{"compound": "BaCrFeO₄ (barium chromium iron oxide)", "space_group": "Cm", "method": "PBE+U", "volume [Å³ per atom]": 16.1}
{"compound": "GeSi3", "space_group": "P3m1", "system": "at 8 GPa", "method": "Tersoff (force field)", "volume [Å³ per atom]": 19.2}
{"compound": "Pb₂MgSe₂Te", "space_group": "P-3m1", "system": "+2.4% uniaxial strain parallel to [0001]", "method": "PET-MAD-S 1.6 (machine-learned potential)", "volume [Å³ per atom]": 28.3}
{"compound": "VCoSi (vanadium cobalt silicide)", "space_group": "F-43m", "system": "biaxial ε_∥ = +1%, (001) plane", "method": "PBEsol", "volume [Å³ per atom]": 13.0, "expt.": "unstrained VCoSi (Pnma): volume 12.23 Å³/atom (293 K, diffraction)"}